When SrMnSb₂ (space group P4/nmm) is calculated with r²SCAN+rVV10, the atomic volume is 28 Å³ per atom.
When Sc₆CP₃ (space group P2₁/c) is calculated with DFT (r2SCAN), the atomic volume is 18 Å³ per atom.
We ran r²SCAN+rVV10 on C38H30Cl2O2P2Ru (space group P-1) and found that its atomic volume is 11 Å³ per atom.
When Ca2Sc3Pt4 (space group P21/c) is calculated with DFT (r2SCAN), the atomic volume is 21 Å³ per atom.
We ran r²SCAN+rVV10 on BaCuSe₂ (space group P4/nmm) and found that its atomic volume is 25 Å³ per atom.
When BaPdPtAl (space group R3m) is calculated with DFT (r2SCAN), the atomic volume is 24 Å³ per atom.
When CaPd2Al (space group Pmmn) is calculated with DFT (r2SCAN), the atomic volume is 20 Å³ per atom.
When Cs4LiMn3Br12 (space group Im-3m) is calculated with r²SCAN+U+rVV10, the atomic volume is 31 Å³ per atom.
We ran r²SCAN+rVV10 on YAgMgTe₃ (space group P2₁/m) and found that its atomic volume is 27 Å³ per atom.
When Li₂ScIrO₆ (space group P2₁/c) is calculated with DFT (r2SCAN), the atomic volume is 10 Å³ per atom.
When Y₂CoInC (space group P4/mmm) is calculated with DFT (r2SCAN), the atomic volume is 19 Å³ per atom.
We ran DFT (r2SCAN) on Ca8MgN4 (space group I4/m) and found that its atomic volume is 22 Å³ per atom.
We ran r²SCAN+U on Sr₂YCu₂MnO₇ (space group Ima2) and found that its atomic volume is 13 Å³ per atom.
We ran r²SCAN+rVV10 on wurtzite HgTe (space group P6₃mc) and found that its atomic volume is 35 Å³ per atom. Experimentally, HgTe (F-43m) has a volume of 33.50 Å³/atom (diffraction).
When La6Ir2C (space group P21/c) is calculated with DFT (r2SCAN), the atomic volume is 28 Å³ per atom.
When W4Cr9 (space group R-3m) is calculated with DFT (r2SCAN), the atomic volume is 13 Å³ per atom.
We ran DFT (r2SCAN) on BaPd₂Ge₂ (space group P4/nmm) and found that its atomic volume is 21 Å³ per atom.
We ran DFT (r2SCAN) on Ba₆Zn₅Ga (space group Cmmm) and found that its atomic volume is 34 Å³ per atom.
We ran r²SCAN+rVV10 on PbBi₂Se₄ (space group R3̄m) and found that its atomic volume is 29 Å³ per atom.
We ran DFT (r2SCAN) on LiMgZnF₆ (space group P4₂nm) and found that its atomic volume is 11 Å³ per atom.
When RaEuHfSnO₆ (space group F4̄3m) is calculated with DFT (r2SCAN), the atomic volume is 14 Å³ per atom.
When RaAuO₂ (space group C2/m) is calculated with DFT (r2SCAN), the atomic volume is 19 Å³ per atom.
We ran DFT (r2SCAN) on Li₂Sr₄Si₄ON₈ (space group P4/mnc) and found that its atomic volume is 13 Å³ per atom.
We ran DFT (r2SCAN) on Nb₉Mo₇ (space group Pm3̄m) and found that its atomic volume is 17 Å³ per atom.